MgS2 [No. 166] (+3% [0001]/[1-100] shear strain) was studied in r2SCAN meta-GGA, where its computed smallest direct gap equals 1.454 eV.
Within DFT-LDA, Ga2N3Sc [No. 186] (in the Ga2AlN3 lattice) is found to have a computed smallest direct gap of 2.705 eV.
Within rSCAN, K2Te [No. 225] ((110) biaxial strain, ε = -1%) is found to have a computed smallest direct gap of 2.496 eV.
CaSeTeZn [No. 160] was studied in GLLB-SC, where its computed smallest direct gap equals 2.590 eV.
SnSiO4 [P21] (+0.5% biaxial strain in the (010) plane) was studied in GGA-PBE, where its computed smallest direct gap equals 2.714 eV.
In6P3As2Sb [P3m1] was studied in PBE0, where its computed smallest direct gap equals 0.411 eV.
Within PBE0, ordered Sc0.25Al0.75N [No. 156] is found to have a computed smallest direct gap of 5.103 eV.
Ruddlesden-Popper O4SnSr2 [No. 139] was studied in B3LYP, where its computed smallest direct gap equals 5.272 eV. In experiments on O4SnSr2 (Cmce), the optical gap is 4.6 eV (roughly, at an unstated temperature, by optical absorption).
LuYO3 [P3m1] was studied in PBE0@PBE, where its computed smallest direct gap equals 6.661 eV.
Bi2Te3 [R-3m] (+1.6% biaxial strain in the (0001) plane) was studied in HSE06@PBE, where its computed smallest direct gap equals 0.435 eV. In experiments on unstrained Bi2Te3 (R-3m), the smallest direct gap is 0.18 eV.
Within GW (G0W0@PBE), AlYO3 [P3m1] is found to have a computed smallest direct gap of 4.622 eV.
Within HSE03, GeO6Sr2Ti [No. 164] (in the Sr2GeMnO6 lattice) is found to have a computed smallest direct gap of 3.997 eV.
Within HSE06@PBE, ordered Ba0.5Ca0.5HfO3 [No. 123] is found to have a computed smallest direct gap of 5.733 eV.
Li2O4RhSc [No. 164] was studied in AM05, where its computed smallest direct gap equals 1.313 eV.
Within HSE06@PBE, TaNbO5 [P2/m] is found to have a computed smallest direct gap of 4.324 eV.
Within PBE0@PBE, Al3Ga2InSb6 [No. 8] is found to have a computed smallest direct gap of 1.869 eV.
Within GW (G0W0@PBE), HfZrS4 [P-3m1] (+4.5% biaxial strain in the (0001) plane, other dimensions held) is found to have a computed smallest direct gap of 2.292 eV.
BiKO6Zr2 [No. 225] was studied in HSEsol, where its computed smallest direct gap equals 1.910 eV.
BrLi [No. 225] (in the LiCl lattice) was studied in RPBE, where its computed smallest direct gap equals 5.794 eV. Experiment gives unstrained BrLi (rock salt, Fm-3m) a band gap of 7.6 eV (mostly low-temperature values).
ordered Ga0.25Al0.75N [No. 6] (+2.4% [100]/[010] shear strain) was studied in HSE06+D3(BJ)-ATM, where its computed smallest direct gap equals 4.856 eV. As measured, Ga0.25Al0.75N (alloy, wurtzite, P63mc) has a band gap of 5.25 eV (film, 300 K, deep-UV photoluminescence).
rocksalt SSr [No. 225] (+1% axial strain in the [001] direction) was studied in HSE03, where its computed smallest direct gap equals 3.754 eV. In the lab, unstrained SSr (NaCl structure, Fm-3m) shows a smallest direct gap of 4.83 eV (2 K, at X).
Within r2SCAN meta-GGA, InGa5N6 [P3m1] (+3% biaxial strain in the (0001) plane) is found to have a computed smallest direct gap of 1.157 eV.
α-AlH6Li3 (+3% axial strain in the [0001] direction) was studied in MS2, where its computed smallest direct gap equals 4.325 eV.
Within TASK, anatase TiO2 [I41/amd] is found to have a computed smallest direct gap of 3.362 eV. In experiments on it, the smallest direct gap is 3.98 eV (anatase, experiment quoted from earlier work).
Within GGA-PBEsol, CuI4Na3 [No. 166] (pressurized to 0.5 GPa) is found to have a computed smallest direct gap of 1.721 eV.
Within LAK, a sheet of MoTe2 (+1% biaxial strain in its plane) is found to have a computed smallest direct gap of 1.030 eV.
LiO6Pb2Re [No. 225] was studied in HSE06@PBE, where its computed smallest direct gap equals 3.073 eV.
Within PBE0@PBE, ordered Ga0.5Al0.5P0.5Sb0.5 [No. 24] is found to have a computed smallest direct gap of 1.646 eV.
Within GGA-PBE, ordered Cd0.75Hg0.25S [No. 156] is found to have a computed smallest direct gap of 0.423 eV.
InAlP2 [P3m1] (-2% biaxial strain in the (11-20) plane) was studied in PBE0@PBE, where its computed smallest direct gap equals 2.906 eV. Measurements on Al0.5In0.5P (alloy, F-43m) find a smallest direct gap of 2.61 eV (film, 6e+17 carriers per cm³, p-type cladding layer in laser structure, photoreflectance).
Within GGA-PBE, ordered AlP0.5As0.5 [No. 156] ((0001) biaxial strain, ε = +1%) is found to have a computed smallest direct gap of 1.710 eV.
ordered Cd0.5Zn0.5WO4 [No. 3] ((100) biaxial strain, ε = +0.8%) was studied in GGA-PBE, where its computed smallest direct gap equals 2.874 eV.